Computed values

Crystal  Space group  Case  measured  Method  Volume per atom [Å³/atom]
HfTa2NbO8  Imm2  -3% uniaxial strain along [010]  -  DFT (r2SCAN)  11.8
RuCuAl₄  #129  under biaxial strain of +1% in the (001) plane  -  DFT-PBE  16.7
BaAl₂TiO₆  #155  -  -  SevenNet-l3i5 (machine-learned potential)  11.1
coloradoite (mercuric telluride)  -  -  volume = 33.50 Å³/atom (diffraction)  rSCAN  35.7
La₃LuO₆  #156  -  -  SevenNet-0 (machine-learned potential)  15.6
LaIrSi₃  #107  under biaxial strain of -2.25% in the (110) plane  unstrained LaIrSi3 (I4mm): volume = 18.04 Å³/atom (diffraction)  MACE-MPA-0 (machine-learned potential)  17.9
Hf₃CrN₄  #221  -  -  SevenNet-l3i5 (machine-learned potential)  11.2
ordered Hg₀.₅Zn₀.₅Se  #156  -  -  DFT-PBEsol  25.6
BeCu₂  #227  -  -  PET-OMat-S (machine-learned potential)  12.0
InGa₃Se₃S  #156  at p = 2 GPa  -  PET-OMat-S+D3(BJ) (machine-learned potential)  23.5
ordered SnS₀.₅Se₀.₅  #166  at p = 0.5 GPa  -  DFT-PBE  26.6
zirconium orthosilicate (ZrSiO₄)  #216  -  ZrSiO4 (I41/amd): volume = 10.97 Å³/atom (diffraction)  DFT (r2SCAN)  23.4
Er₄SmNi₂Bi  #140  -  -  DFT-PBE  24.7
HfZr3O8  P-4m2  -3% biaxial strain in the (001) plane  -  PET-OMAD-S (machine-learned potential)  10.5
LaBi₅Al₂O₁₂  #8  -  -  DFT (r2SCAN)  15.1
Zn2AsI  P-6m2  -  -  DFT-PBE  23.2